We ran Stillinger-Weber (force field) on 18R-zinc sulfide (+0.5% uniaxial strain along [0001]) and found that its volume is 19.8 Å³ per atom. Measurements on unstrained ZnS (P63mc) find a volume of 19.81 Å³/atom (diffraction).